compound	symmetry	theory	enthalpy of formation [eV per atom]	observed
GeLi2PbS4	I-42m	optB88-vdW	-0.92	-
AlNi2Ti	Fm-3m	revTPSS	-0.61	-
AlInP2	I-42d	rVV10	-0.45	-
gadolinium orthoaluminate perovskite	-	vdW-DF2	-3.59	formation enthalpy = -1785 kJ/mol (perovskite, 298 K)
A15 Cr3Ir	-	PBE+D3	-0.06	-
Fe2BP3O12	P63/m	r2SCAN+D4	-2.27	-
AsSe2Tl	P2_1/c	revTPSS	-0.24	-
AgCs2S4V	Fddd	LAK	-1.19	-
AlSc2	P6_3/mmc	AM05	-0.34	-
monoclinic dicopper tin trisulfide	-	HSE06+D3	-0.43	formation enthalpy = -264 kJ/mol (from its formation enthalpy from sulphides)
BiCu3S3	P2_12_12_1	BEEF-vdW	-0.23	formation enthalpy = -209.9 kJ/mol (powder, 298 K, EMF with solid electrolyte)
anti-CdCl2-type yttrium hypocarbide	-	vdW-DF3-opt2	-0.36	-